First-principles data

Formula; Symmetry; System; lab value; Functional; Result
Ag2CuSn; Pmn21, No. 31; -; -; PBEsol; "cell length a 4.605 Å; b-axis length 4.978 Å; cell length c 5.857 Å; mass per unit volume 9.845 g cm⁻³; average nearest-neighbor distance 2.807 Å; separation of the closest pair of atoms 2.800 Å"
HfNbTi2O8; Cmm2, No. 35; P_O defect (site 2 of 4), 1 in every 16 substituted; -; PBEsol; "cell length a 6.631 Å; b-axis length 6.543 Å; cell length c 6.261 Å; average distance from the dopant site to its 3 nearest neighbors 2.442 Å; ΔV/V (per-atom volumes) 0.858 %"
ordered Mg0.875Zn0.125O; Cmmm, No. 65; Au_Mg defect (site 3 of 3), x_Au = 7.14%; -; r2SCAN; "cell length a 6.050 Å; b-axis length 12.10 Å; cell length c 4.215 Å; average distance from the dopant site to its 6 nearest neighbors 2.282 Å; ΔV/V (per-atom volumes) 3.608 %"
double perovskite Ba2ScNbO6; -; -; a = 8.234 Å (X-ray powder diffraction); r2SCAN; cell length a 8.245 Å
CrMnSb2; Pnnm, No. 58; vanadium incorporated on the Cr sublattice, x_V = 12.5%; -; PBEsol; "cell length a 5.564 Å; b-axis length 6.899 Å; cell length c 3.969 Å; average distance from the dopant site to its 8 nearest neighbors 2.723 Å; ΔV/V (per-atom volumes) 0.450 %"
inverse perovskite Ca3SnO; -; -; a = 4.827 Å (single crystal, 295 K, single-crystal X-ray diffraction); PBEsol; cell length a 4.774 Å
ordered Ga0.4Al0.6; Immm, No. 71; -; -; PBEsol; "cell length a 2.894 Å; b-axis length 4.127 Å; cell length c 14.05 Å"
W2CuAl5; P4/mmm, No. 123; Ge_Al defect (next to 6 Al, 2 Cu and 4 W), 1 in every 20 substituted; -; PBEsol; "cell length a 3.758 Å; cell length c 8.166 Å; average distance from the dopant site to its 12 nearest neighbors 2.754 Å; ΔV/V (per-atom volumes) -0.019 %"
Ta3CN2; Amm2, No. 38; -; -; PBE; "cell length a 2.935 Å; b-axis length 9.232 Å; cell length c 5.222 Å; mass per unit volume 13.68 g cm⁻³; average nearest-neighbor distance 2.103 Å; separation of the closest pair of atoms 2.050 Å"
HfZr5N6; C2/m, No. 12; -; -; r2SCAN; "cell length a 16.83 Å; b-axis length 3.231 Å; cell length c 5.606 Å; β (conventional cell) 109.5 °"
InBP2; -; slab cut parallel to the (11-20) plane, ~7 Å thick, indexed on the ordered crystal's axes; -; PBE; "cell length a 6.326 Å; b-axis length 6.357 Å; average nearest-neighbor distance 2.099 Å; height difference Δz between the highest and lowest atoms 6.391 Å"
HfZrTiN3; P3m1, No. 156; C_N defect (next to 3 Hf and 3 Zr), 1 in every 12 substituted; -; PBEsol; "cell length a 3.146 Å; cell length c 7.644 Å; average distance from the dopant site to its 6 nearest neighbors 2.250 Å; ΔV/V (per-atom volumes) 0.690 %"
ordered Ti0.5Hf0.5Se2; P-3m1, No. 164; As_Se defect (next to 3 Ti), x_As = 6.25%; -; rev-vdW-DF2; "cell length a 3.633 Å; cell length c 12.03 Å; average distance from the dopant site to its 3 nearest neighbors 2.566 Å; ΔV/V (per-atom volumes) -0.829 %"
MnGa; -; slab cut parallel to the (110) plane, approximately 9 Å thick, {100} in cubic notation; -; LDA; "cell length a 3.490 Å; b-axis length 3.745 Å; average nearest-neighbor distance 2.530 Å; height difference Δz between the highest and lowest atoms 7.720 Å"
trigonal platinum dibismuthide; P31m, No. 157; Ge_Bi defect (site 2 of 3), 1 in every 18 substituted; -; PBEsol; "cell length a 6.553 Å; cell length c 6.125 Å; average distance from the dopant site to its 3 nearest neighbors 2.528 Å; ΔV/V (per-atom volumes) -0.710 %"
LuYGa2O6; Imm2, No. 44; Cl_O defect (next to 2 Ga and 1 Lu), x_Cl = 8.33%; -; r2SCAN; "cell length a 5.453 Å; b-axis length 8.214 Å; cell length c 5.433 Å; average distance from the dopant site to its 3 nearest neighbors 2.496 Å; ΔV/V (per-atom volumes) 11.44 %"